With DFT-r2SCAN, we obtain for In4ZnP4Se [R3m] a hole mass (harmonic mean over directions) of 0.213 m_e.
With mBEEF, we obtain for Nb2HfC2 [C2/m] a volume of 14 Å³ per atom.
With DFT-r2SCAN, we obtain for Al2Zn2Ba [P4/mmm] a resistivity times mean free path, ρλ (along c) of 20.66 10⁻¹⁶ Ω m².
With MACE-MPA-0 (machine-learned potential), we obtain for RhPd2Sn [P4/mmm] a volume of 16 Å³ per atom.
Calculations on hafnium diantimonide [I4/mmm] with DFT-PBEsol yield a volume of 22 Å³ per atom. Experimentally, HfSb2 (Pnnm) has a volume of 24.00 Å³/atom (diffraction).
With r²SCAN+rVV10, we obtain for AlFe6Ge [P4/mmm] a density of states within about 0.2 eV of the Fermi level of 0.438 states/eV per atom, a spin polarisation near the Fermi level of 11.91 % and a largest spin moment on one atom of 2.626 μB.
With HSE06+D3(BJ), we obtain for rhombohedral moly disulfide (pressurized to 1 GPa) a calculated smallest direct gap of 2.406 eV.
With DFT-r2SCAN, we obtain for Ag2Ti3In [P4/mmm] a density of 7.367 g/cm³, a mean distance to the nearest neighbour of 2.898 Å and a mean distance from Ti to its 8 nearest neighbours of 2.902 Å.
With DFT-HSE06, we obtain for Cu2Pt3Ge [Cmmm] a bulk modulus of 201 GPa.
Calculations on SnGeO4 [Pmmm] with DFT-r2SCAN yield a volume of 11 Å³ per atom.
With HLE16, we obtain for BaCa2SeO6 [R-3] (+1% biaxial strain in the (0001) plane) a mean electronic relative permittivity of 3.316, a long-wavelength refractive index (mean over directions) of 1.821 and a birefringence (extraordinary less ordinary index) of 0.004.
Calculations on Al2Ca2Se5 [P-3m1] (under biaxial strain of +1.5% in the (0001) plane, other dimensions fixed) with r²SCAN+D3(BJ) yield a lowest optical phonon at the zone centre (negative if imaginary) of 37.58 cm⁻¹.
With rVV10, we obtain for CdSn2O2Cl2 [C2/m] a mean electron mass of 0.49 electron masses.
With DFT-r2SCAN, we obtain for Ca4AsSeSCl [I-4m2] (ε_[100] = -0.5%, uniaxial) (remark: without LO-TO splitting) a top optical phonon of 228 cm⁻¹.
With MACE-MPA-0 (machine-learned potential), we obtain for Sr2Ca2Ru4SiGe3 [I4mm] (+1.6% biaxial strain in the (001) plane) a volume of 22 Å³ per atom.
Calculations on Ba2SrMn2O8 [R-3m] (-1.5% biaxial strain in the (0001) plane) with DFT-r2SCAN (remark: without LO-TO splitting) yield a top optical phonon of 874 cm⁻¹.
Calculations on TaZrCN [P63mc] (on the lattice of TaNbCN) with AM05 yield a density of states within about 0.2 eV of the Fermi level of 0.243 states/eV per atom.
Calculations on SnZrHf2Se8 [P3m1] (shear strain of +2.4% between the [11-20] and [0001] directions) with r²SCAN+D3(BJ) (remark: without LO-TO splitting) yield a top optical phonon of 267 cm⁻¹.
Calculations on rutile vanadium(IV) oxide [P4_2/mnm] (pressurized to 5 GPa) with DFT (LDA) yield a calculated band gap of 0.0 eV. Experimentally, VO2 (monoclinic) at ambient pressure has a band gap of 0.6 eV (semiconducting phase, approximate value).
With DFT-PBEsol, we obtain for In6P3SbAs2 [C2/m] a transverse speed of sound in a polycrystal of 2.162 km/s and an elastic Debye temperature of 256.2 K.
With r²SCAN+rVV10, we obtain for palladium(II) selenite [P2_1/m] (-1.6% (001) biaxial strain) a longest distance from Pd to its first shell of neighbours of 2.021 Å.
With DFT-HSE06, we obtain for ZnCs2Si [Cmcm] a volume of 39 Å³ per atom.
Calculations on CoAgP [P4/nmm] with DFT-r2SCAN yield an energy of formation of -0.2 eV per atom.
Calculations on cubic magnesium dioxide with DFT-r2SCAN (remark: without LO-TO splitting) yield a top optical phonon of 909 cm⁻¹.